DFT results

Q: What does optB88-vdW give for an isolated sheet of MoPBr (No. 186) (1 layer)?
A: The calculated bandgap is 0.30 eV.

Task: estimate the DFT (PBE) result for Cs2SBr3I3 (No. 160).
Answer: calculated bandgap 0.76 eV

Q: What does DFT (PBE) give for Ta2Si3C5 (No. 156)?
A: The electronic DOS in a window of about ±0.4 eV centered on the Fermi energy is 0.236 states/eV per atom.

Q: What does r2SCAN meta-GGA give for the (100) surface of AgCuIn2S4 (I-4) (8.4 Å film)?
A: The E_vac − E_CBM is 4.18 eV.

Q: What does r2SCAN+D3(BJ) give for an As_Al⁰ center (site 3 of 3) in GaAl5As6 (No. 25) (24-atom cell, from the pure elements) (remark: doubtful: it includes the strain energy of another functional's geometry)?
A: The defect formation energy is 2.66 eV.

Task: estimate the PET-OMat-S+D3(BJ) (machine-learned potential) result for ScIn2N3 (No. 36).
Answer: formation energy from the elements -0.62 eV/atom

Q: What does RPBE+D3 give for an As_In⁰ center in InGaAlAs3 (No. 156) (24-atom cell, from the pure elements) (remark: doubtful: it includes the strain energy of another functional's geometry)?
A: The defect formation energy is 1.38 eV.

Task: estimate the SevenNet-0 (machine-learned potential) result for nickel(III) oxide (Ni2O3) (No. 167).
Answer: shear modulus (VRH average) 28.35 GPa, E_Hill 79.36 GPa, elastic stiffness coefficient c11 167.3 GPa, elastic stiffness coefficient c12 114.6 GPa, elastic stiffness coefficient c13 103.4 GPa and elastic stiffness coefficient c33 216.3 GPa

Task: estimate the r2SCAN+rVV10 result for the (110) surface of TiVCN (P4/mmm) (8.3 Å film) (remark: doubtful: it includes the strain energy of another functional's geometry).
Answer: γ_surf 1.75 J m⁻²

Q: What does HSE06@PBE give for a (110) slab of 3C-silicon carbide (9.2 Å film, hydrogen-capped)?
A: The calculated minimum vertical band gap is 2.991 eV.
As measured, bulk SiC (3C, F-43m) has a smallest direct gap of 6.0 eV (298 K).

Task: estimate the r2SCAN meta-GGA result for Mg3Sn (P63/mmc).
Answer: formation energy from the elements -0.11 eV/atom

Q: What does PBE+D3(BJ) give for an isolated sheet of SnSSe (No. 8) (2 layers)?
A: The calculated bandgap is 0.75 eV.
Measurements on SnSSe (alloy, P-3m1) find a band gap of 1.59 eV (nanostructure, diffuse reflectance).